DFT results

Crystal & Symmetry & Case & Theory & Remark & Volume [Å³/atom] & measured \\
\hline
TaW4C5 & P-6m2 & - & DFT-PBEsol & - & 10.5 & - \\
α-Sn & Fd-3m & - & RPBE & - & 38.4 & volume 34.19 Å³/atom (diffraction) \\
Sc$_4$O$_3$S$_3$ & P2/m, #10 & pressure: 12 GPa & DFT-r2SCAN & - & 14.2 & - \\
pucherite (BiVO$_4$) & - & - & DFT-r2SCAN & - & 13.3 & volume 13.51 Å³/atom (diffraction) \\
Cd$_2$Hg$_3$Se$_2$Te$_3$ & Imm2, #44 & - & DFT-PBE & - & 34.3 & - \\
NaH4GaO4 & P2/m & - & PBE+D3(BJ) & - & 8.9 & - \\
Os4Hg3Si3 & C2/m & - & DFT (LDA) & - & 16.6 & - \\
PbTiO$_2$S & Amm2, #38 & pressure: 12 GPa & DFT-PBE & - & 14.5 & - \\
Ni$_4$Pt$_2$Si$_3$ & Amm2, #38 & under uniaxial strain of +1% in the [010] direction & MACE-MPA-0 (machine-learned potential) & - & 12.7 & - \\
Ti3WIrCu5 & Amm2 & - & DFT-r2SCAN & - & 13.7 & - \\
TiZrSi$_2$O$_8$ & I-4m2, #119 & - & SevenNet-0 (machine-learned potential) & - & 10.7 & - \\
Zn2GeSiN4 & Pc & -1.5% uniaxial strain along [001] & DFT-PBE & - & 11.1 & - \\
H$_2$HfTeO$_6$ & R-3, #148 & - & DFT-PBE & - & 9.3 & - \\
chalcopyrite AgInSe$_2$ & I-42d, #122 & - & DFT-PBE & - & 28.8 & volume 27.27 Å³/atom (diffraction) \\
CaMg$_2$N$_2$ & P-3m1, #164 & - & r2SCAN+D4 & - & 13.0 & - \\
Ru$_2$Co$_2$PtAl$_5$ & P4mm, #99 & under uniaxial strain of +2.4% in the [001] direction & MACE-MPA-0 (machine-learned potential) & - & 13.1 & - \\
SnPtS4 & P2/m & at 4 GPa & PET-OMat-S+D3(BJ) (machine-learned potential) & - & 18.4 & - \\
anti-rutile Ti$_2$N & - & - & DFT-PBEsol & - & 12.0 & volume 12.37 Å³/atom (diffraction) \\
In7AlAs8 & Pmm2 & - & DFT-PBEsol & - & 27.5 & - \\
Al$_6$NP$_5$ & C222, #21 & - & DFT-PBE & - & 18.7 & - \\
rock-salt TaC & Fm-3m, #225 & under uniaxial strain of -2% in the [111] direction & PET-MAD-S 1.6 (machine-learned potential) & - & 11.0 & unstrained TaC (Fm-3m): volume 11.04 Å³/atom (diffraction) \\
CaCu5-type LaCo$_5$ & - & pressure: 3 GPa & DFT-PBEsol & - & 13.5 & LaCo5 (P6/mmm) at ambient pressure: volume 14.96 Å³/atom (diffraction) \\
NaPtCoF$_6$ & P4$_2$nm, #102 & - & PBE+U & - & 13.4 & - \\
cubic TiC & - & - & DFT-PBE & - & 10.2 & volume 10.13 Å³/atom (diffraction) \\
Ta$_2$NbRu$_3$ & P4/mmm, #123 & - & PET-OMAD-S (machine-learned potential) & - & 15.6 & - \\
NbTaZr$_2$Si$_4$ & Pmmm, #47 & - & DFT-PBEsol & - & 16.5 & - \\
Hf3Te4 & R-3m & +0.75% biaxial strain in the (0001) plane & PBE+D3(BJ) & - & 27.2 & - \\
Pd & Im-3m, #229 & - & DFT-r2SCAN & - & 15.1 & Pd (Fm-3m): volume 14.75 Å³/atom (diffraction) \\
Fe7IrMnNi5 & P4mm & - & DFT-PBEsol & doubtful & 11.0 & - \\
Ca$_2$TiVO$_6$ & P4/mmm, #123 & pressure: 6 GPa & CHGNet 0.3.0 (machine-learned potential) & - & 11.2 & - \\
CrMoN2 & P-3m1 & +1% biaxial strain in the (10-10) plane & MACE-MPA-0 (machine-learned potential) & - & 9.4 & - \\
FeCo$_2$NiGe$_8$ & P4/mmm, #123 & pressure: 4 GPa & DFT-r2SCAN & - & 14.4 & - \\